Calculated properties

[DFT-r2SCAN] fluorite calcium fluoride, [111] axis strained uniaxially by +1%: V/N = 13.5 Å³/atom; vs experiment: unstrained CaF2 (Fm-3m): volume = 13.59 Å³/atom (diffraction)